Calculated properties

As measured, BaAu2S2 (I41/amd) has a band gap of 2.49 eV.
Q: What does HSE06 give for BaAu2S2 (I41/amd)?
A: The calculated band gap E_g is 2.46 eV.